{"formula": "Ta2Se3", "sg": "P2_1/m, monoclinic", "case": "(001) biaxial strain, ε = +3%", "xc": "LAK", "theoretical energy band gap [eV]": 0.00}
{"formula": "B8 beryllium telluride", "xc": "SCAN", "theoretical energy band gap [eV]": 0.00, "experimental value": "BeTe (F-43m): band gap = 2.8 eV (indirect)"}
{"formula": "corrosive sublimate (HgCl2)", "sg": "Pnma, orthorhombic", "case": "(100) biaxial strain, ε = +1.5%", "xc": "HSE06+D3", "theoretical energy band gap [eV]": 4.41, "experimental value": "unstrained HgCl2 (Pnma): band gap = 4.4 eV"}
{"formula": "SrCu4Sn2", "sg": "I4/mcm", "case": "+2.4% biaxial strain in the (001) plane", "xc": "MS1", "theoretical energy band gap [eV]": 0.00}
{"formula": "MnSc3Mg2S8", "sg": "R-3m, rhombohedral", "case": "external pressure of 2 GPa", "xc": "HSE", "theoretical energy band gap [eV]": 0.00}
{"formula": "In4Sc5Ge", "sg": "P4/mmm, tetragonal", "case": "(110) biaxial strain, ε = +3%", "xc": "r²SCAN", "theoretical energy band gap [eV]": 0.00}
{"formula": "MoPt", "sg": "Pmma", "case": "-1.5% biaxial strain in the (001) plane", "xc": "HSE", "theoretical energy band gap [eV]": 0.00}
{"formula": "SnLa2BaO6", "sg": "R-3, rhombohedral", "xc": "GW (G0W0@HSE06)", "theoretical energy band gap [eV]": 5.48}
{"formula": "Zn6STe5", "sg": "P3m1, trigonal", "case": "(10-10) biaxial strain, ε = -3%", "xc": "r²SCAN", "theoretical energy band gap [eV]": 0.90}
{"formula": "Ag4Cu4Ir", "sg": "I4/mmm, tetragonal", "xc": "HSE", "theoretical energy band gap [eV]": 0.00}
{"formula": "PtPd2CoS6", "sg": "R-3, rhombohedral", "xc": "r²SCAN", "theoretical energy band gap [eV]": 0.00}
{"formula": "Cu2CdHfSe4", "sg": "I-42m", "case": "+1% uniaxial strain along [001]", "xc": "DD-RSH-CAM", "theoretical energy band gap [eV]": 2.37}
{"formula": "TlLu3C", "sg": "Pm-3m, cubic", "xc": "rSCAN", "theoretical energy band gap [eV]": 0.00}
{"formula": "Cu2RhAl3", "sg": "P4/mmm", "xc": "r2SCAN+rVV10", "theoretical energy band gap [eV]": 0.00}
{"formula": "β-dialuminium titanium pentaoxide", "sg": "Cmcm, orthorhombic", "case": "under uniaxial strain of +2% in the [001] direction", "xc": "vdW-DF2", "theoretical energy band gap [eV]": 3.08}
{"formula": "Hf2TaCoSi4", "sg": "Pmm2", "xc": "GGA-PBEsol", "theoretical energy band gap [eV]": 0.00}
{"formula": "CH3F2NOS", "sg": "P-1", "case": "at 0.5 GPa", "xc": "r2SCAN+D3(BJ)", "theoretical energy band gap [eV]": 5.68}
{"formula": "WRu4NiAl2", "sg": "R-3m", "case": "-2.4% biaxial strain in the (10-10) plane", "xc": "HSEsol", "theoretical energy band gap [eV]": 0.00}
{"formula": "NiSr2F6", "sg": "Cmce, orthorhombic", "xc": "PBEsol+DMFT", "theoretical energy band gap [eV]": 6.42}
{"formula": "Al2GaSe3", "sg": "C2/m, monoclinic", "xc": "r²SCAN", "theoretical energy band gap [eV]": 2.15}
{"formula": "vanadium tetraphosphide (VP4)", "sg": "C2/c, monoclinic", "case": "(100) biaxial strain, ε = +0.5%", "xc": "r²SCAN", "theoretical energy band gap [eV]": 0.00}
{"formula": "PtCo4Ti", "sg": "F-43m, cubic", "xc": "revTPSS", "remark": "doubtful", "theoretical energy band gap [eV]": 0.00}
{"formula": "C10H10Cl2CdN6O2", "sg": "P-1, triclinic", "case": "external pressure of 2 GPa", "xc": "r2SCAN+D3(BJ)", "theoretical energy band gap [eV]": 2.67}
{"formula": "NaBaLaBr6", "sg": "P3", "case": "+1% biaxial strain in the (0001) plane", "xc": "TASK", "theoretical energy band gap [eV]": 4.02}
{"formula": "CuPt-ordered In2AsSb", "sg": "R3m", "case": "at 2 GPa", "xc": "HSE", "theoretical energy band gap [eV]": 0.00, "experimental value": "InAs0.50Sb0.50 (alloy, zinc blende, F-43m): band gap = 0.11 eV (film, 5 K, magneto-infrared transmission)"}
{"formula": "Sn3Sr4Si", "sg": "Pmm2, orthorhombic", "case": "under uniaxial strain of +3% in the [001] direction", "xc": "HSE", "theoretical energy band gap [eV]": 0.00}
{"formula": "SnAg2CaS4", "sg": "I-42m, tetragonal", "xc": "DD-RSH-CAM", "theoretical energy band gap [eV]": 2.57}
{"formula": "calcium tetraborate (CaB4O7)", "sg": "Cmcm, orthorhombic", "case": "(001) biaxial strain, ε = +2.4%", "xc": "HSE", "theoretical energy band gap [eV]": 8.48}
{"formula": "GeIn4STe6", "sg": "P-3m1, trigonal", "xc": "LDA", "theoretical energy band gap [eV]": 0.00}
{"formula": "Mo2ReSe4Te2", "sg": "P3m1, trigonal", "xc": "HSEsol", "theoretical energy band gap [eV]": 0.00}
{"formula": "ScInCS", "sg": "P2/m", "case": "+1% uniaxial strain along [001]", "xc": "r²SCAN", "theoretical energy band gap [eV]": 0.00}
{"formula": "Ti3TaSn2", "sg": "P-3m1", "xc": "GGA-PBEsol", "theoretical energy band gap [eV]": 0.00}